Simulation summary

DSH run on C4H4O2 (P-1) finished: calculated band gap Eg = 7.62 eV
r2SCAN0 run on Bi4SSe3Te2 (R3m) finished: calculated band gap Eg = 1.86 eV
HSE06 run on MgHg3TeSe3 (Cm) finished: calculated band gap Eg = 0.41 eV
r2SCAN run on Fe2CoPd (Cmmm), biaxially strained by +1.5% in the (001) plane finished: calculated band gap Eg = 0.00 eV
LDA run on MoCo4Cu (I422) finished: calculated band gap Eg = 0.00 eV
GW (G₀W₀@PBE) run on KAlO2 (P63/mmc) finished: calculated band gap Eg = 7.07 eV
r2SCAN run on TiBi4 (Ibam) finished: calculated band gap Eg = 0.00 eV
HSE06 run on ScAs (Pm-3m), lattice parameters set to ScSb values finished: calculated band gap Eg = 0.00 eV; vs measured: unstrained ScAs (Fm-3m): band gap 0 eV (metallic, no gap)
HSE06 run on La3Pt2CuIn3 (P-62m), applied [0001]–[1-100] shear of +1.5% finished: calculated band gap Eg = 0.00 eV
revPBE0 run on RbKAg2Cl6 (P-1), at a pressure of 8 GPa finished: calculated band gap Eg = 0.58 eV
HSE06+D3(BJ) run on HfTe5 (Cmcm), uniaxial [001] strain of +3% finished: calculated band gap Eg = 0.00 eV; vs measured: unstrained HfTe5 (Cmcm): band gap 0.01 eV (single crystal, 15 K, ARPES)
PBEsol run on Rh8Ga (I4/mmm) finished: calculated band gap Eg = 0.00 eV
HSE06 run on W3MoO12 (I4mm), uniaxial [100] strain of -1.2% finished: calculated band gap Eg = 1.48 eV
MN15-L run on Cs2MgSi (Cmcm) finished: calculated band gap Eg = 0.29 eV
HSE06 run on MoCoGaC (P-6m2) finished: calculated band gap Eg = 0.00 eV
evGW0@r2SCAN run on MgSiCl6 (R-3) finished: calculated band gap Eg = 6.16 eV
EV93 run on C26H10N4 (P-1) finished: calculated band gap Eg = 0.63 eV
B1WC run on Rb2Se5 (C2/m), lattice parameters set to K2Se5 values finished: calculated band gap Eg = 1.57 eV
r2SCAN+D3(BJ) run on Au2SnBi (P3m1) finished: calculated band gap Eg = 0.00 eV
LDA run on ScTiPbN (P-3m1), P-3m1-type order, 17% pairs of dissimilar atoms finished: calculated band gap Eg = 0.00 eV
HSE06 run on ZrVSi2O7 (C2), in the ferromagnetic phase finished: calculated band gap Eg = 2.85 eV
LDA run on Sc4Te3Se (Cmmm), Imma-type order, 42% pairs of dissimilar atoms finished: calculated band gap Eg = 0.00 eV
HSE06 run on CaSb2O4 (I4/mmm) finished: calculated band gap Eg = 2.16 eV
r2SCAN run on Y3AsOS2 (C2/m), on the lattice of La3AsOS2 finished: calculated band gap Eg = 0.59 eV